{"compound": "ReWSe3Te", "system": "freestanding sheet", "method": "LDA", "average DOS within approximately ±0.2 eV of the Fermi level [states/eV per atom]": 0.437}
{"compound": "Cd5S2SeTe2", "space_group": "R3m", "method": "MACE-MPA-0 (machine-learned potential)", "formation enthalpy [eV atom⁻¹]": -0.54}
{"compound": "ordered CsCl0.5Br0.5", "space_group": "R-3m", "method": "PBEsol+D3(BJ)", "remark": "without LO-TO splitting", "highest-frequency Γ mode without LO–TO splitting [1/cm]": 124}
{"compound": "BiCdLi", "space_group": "F-43m", "method": "PET-OMat-S (machine-learned potential)", "compression modulus [GPa]": 38}
{"compound": "AlGa3PAs3", "space_group": "Cm", "method": "GGA-PBE", "avg. NN distance at the As site (4 neighbors) [Å]": 2.478}
{"compound": "cubic cesium lead tribromide", "space_group": "Pm-3m", "method": "GLLB-SC", "computed energy gap [eV]": 2.92}
{"compound": "Ni2Pd", "space_group": "C2/c", "method": "GGA-PBEsol", "minimum first-shell coordination distance d_min of Ni [Å]": 2.501, "maximum first-shell bond length around nickel [Å]": 2.643}
{"compound": "Li8SiGeO8", "space_group": "Amm2", "method": "GGA-PBE", "me* [m₀]": 0.64}
{"compound": "ordered Sn0.5Ge0.25Si0.25", "space_group": "Pmm2", "system": "(001) plane strained biaxially by +1.5%", "method": "GGA-PBEsol", "a-axis length [Å]": 4.293, "cell length b [Å]": 4.350, "lattice parameter c [Å]": 6.002, "theoretical density [g/cm3]": 5.010, "average nearest-neighbor distance ⟨dNN⟩ [Å]": 2.567, "minimum first-shell coordination distance d_min of Si [Å]": 2.502}
{"compound": "LaSb3O9", "space_group": "C2221", "method": "SevenNet-l3i5 (machine-learned potential)", "average volume per atom [Å³/atom]": 18.4, "lab value": "LaSb3O9 (P21/m): volume 13.25 Å³/atom (293 K, diffraction)"}
{"compound": "ordered HgSe0.5Te0.5", "space_group": "R-3m", "method": "r²SCAN", "average DOS within approximately ±0.2 eV of the Fermi level [states/eV per atom]": 0.539, "mean Fermi velocity ⟨vF⟩ [10⁵ m/s]": 6.297}
{"compound": "ordered Ga1.5Al0.5O3", "space_group": "R3", "system": "(0001) plane strained biaxially by -1%", "method": "MACE-MPA-0 (machine-learned potential)", "strain energy per atom [meV/atom]": 2.835, "average in-plane stress (σxx + σyy)/2 (tensile > 0) [GPa]": -4.783}